- HfHg2Se4 (space group I-4): RPBE c13 11.78 GPa, c33 22.76 GPa, c44 10.67 GPa, ν_H 0.270, polycrystalline P-wave velocity 2.131 km s⁻¹, transverse acoustic velocity v_T in polycrystalline form 1.196 km s⁻¹
- ordered AlP0.5As0.5 (space group R3m): PBE c13 37.30 GPa, c33 149.4 GPa, c44 38.27 GPa, ν_H 0.257, empirical Vickers hardness estimate 6.545 GPa, polycrystalline P-wave velocity 6.649 km s⁻¹
- SI2 (sulfur diiodide) (space group P42/mnm), in the SeI2 lattice: rev-vdW-DF2 c13 0.75 GPa, c33 47.12 GPa, c44 0.79 GPa, ν_H 0.280
- MoTiN (space group R3m): PBE c13 161.7 GPa, c33 406.5 GPa, c44 17.49 GPa, Drude ħω_p (rms average over x, y and z) 4.175 eV, unscreened plasma energy in the basal plane 4.232 eV, Drude plasma frequency for light polarized along c 4.058 eV
- TiNbCN (space group P4/mmm): rev-vdW-DF2 c13 134.5 GPa, c33 643.6 GPa, c44 164.9 GPa, ν_H 0.231, polycrystalline P-wave velocity 9.160 km s⁻¹, transverse acoustic velocity v_T in polycrystalline form 5.417 km s⁻¹; vs observed: TiNbCN (alloy, Fm-3m): Poisson's ratio = 0.22 (sound velocity)
- hcp Pd (space group P63/mmc): PBEsol c13 145.6 GPa, c33 300.9 GPa, c44 32.52 GPa
- ordered In0.5Ga0.5S (space group R3m): PBE+D3(BJ) c13 11.72 GPa, c33 37.20 GPa, c44 11.79 GPa
- GaYN2 (space group P-4m2): PBEsol c13 119.0 GPa, c33 171.3 GPa, c44 26.48 GPa, ν_H 0.390, polycrystalline P-wave velocity 5.796 km s⁻¹, transverse acoustic velocity v_T in polycrystalline form 2.464 km s⁻¹
- Be3ZnS3Se (space group R3m): r2SCAN c13 41.44 GPa, c33 193.4 GPa, c44 46.42 GPa, ν_H 0.244, polycrystalline P-wave velocity 6.790 km s⁻¹, transverse acoustic velocity v_T in polycrystalline form 3.950 km s⁻¹
- Ga2CS (space group R3m): vdW-DF2 c13 21.34 GPa, c33 91.63 GPa, c44 25.90 GPa
- ordered K0.5Na0.5I (space group R-3m): PBEsol c13 11.37 GPa, c33 22.62 GPa, c44 10.78 GPa, ν_H 0.283, polycrystalline P-wave velocity 2.643 km s⁻¹, transverse acoustic velocity v_T in polycrystalline form 1.455 km s⁻¹
- B3PAsSb (space group P3m1): LDA c13 39.98 GPa, c33 338.0 GPa, c44 110.7 GPa, ν_H 0.154, empirical Vickers hardness estimate 18.46 GPa, polycrystalline P-wave velocity 7.619 km s⁻¹
- TaVC2 (space group P4/mmm): optB88-vdW c13 116.8 GPa, c33 689.9 GPa, c44 180.2 GPa
- SnSi5C6 (space group P3m1): GFN1-xTB (tight binding) c13 82.83 GPa, c33 425.7 GPa, c44 96.18 GPa, ν_H 0.244, empirical Vickers hardness estimate 18.70 GPa, polycrystalline P-wave velocity 9.617 km s⁻¹
- AgAlCl4 (space group P-42c): PBE c13 9.08 GPa, c33 14.16 GPa, c44 3.00 GPa, ν_H 0.391, polycrystalline P-wave velocity 2.083 km s⁻¹, transverse acoustic velocity v_T in polycrystalline form 0.880 km s⁻¹
- Ba2FeNbO6 (barium iron niobate) (space group P4/mmm): PBEsol (remark: not the ground state) c13 88.78 GPa, c33 157.5 GPa, c44 95.76 GPa, maximum spin magnetic moment on a single atom 3.088 Bohr magnetons
- PbSi3C4 (space group P3m1): LDA c13 57.00 GPa, c33 475.7 GPa, c44 123.8 GPa
- B2AlP2Sb (space group P3m1): PBE c13 41.21 GPa, c33 251.6 GPa, c44 57.43 GPa, ν_H 0.214, empirical Vickers hardness estimate 10.61 GPa, polycrystalline P-wave velocity 7.147 km s⁻¹
- ordered AlAs0.5Sb0.5 (space group P-4m2): PBEsol+D3(BJ)+SOC c13 50.75 GPa, c33 95.19 GPa, c44 43.17 GPa, ν_H 0.282, empirical Vickers hardness estimate 5.067 GPa, polycrystalline P-wave velocity 5.170 km s⁻¹
- Ga2TlP3 (space group I-4m2): LDA c13 58.20 GPa, c33 119.0 GPa, c44 55.40 GPa, ν_H 0.265, polycrystalline P-wave velocity 4.955 km s⁻¹, transverse acoustic velocity v_T in polycrystalline form 2.801 km s⁻¹
- Ca2SrF6 (space group P-3m1): PBE c13 49.73 GPa, c33 120.6 GPa, c44 42.66 GPa, ν_H 0.284, polycrystalline P-wave velocity 5.874 km s⁻¹, transverse acoustic velocity v_T in polycrystalline form 3.224 km s⁻¹
- W2Mo2S7Te (space group P3m1): PBE+D3(BJ) c13 11.46 GPa, c33 67.88 GPa, c44 21.87 GPa, ν_H 0.202
- CdZn4S5 (space group I-4m2): PBE c13 54.46 GPa, c33 91.78 GPa, c44 38.43 GPa, ν_H 0.311, polycrystalline P-wave velocity 4.988 km s⁻¹, transverse acoustic velocity v_T in polycrystalline form 2.611 km s⁻¹
- NbHfC2 (space group P4/mmm): PBE c13 113.4 GPa, c33 588.6 GPa, c44 174.4 GPa, ν_H 0.207, polycrystalline P-wave velocity 7.171 km s⁻¹, transverse acoustic velocity v_T in polycrystalline form 4.357 km s⁻¹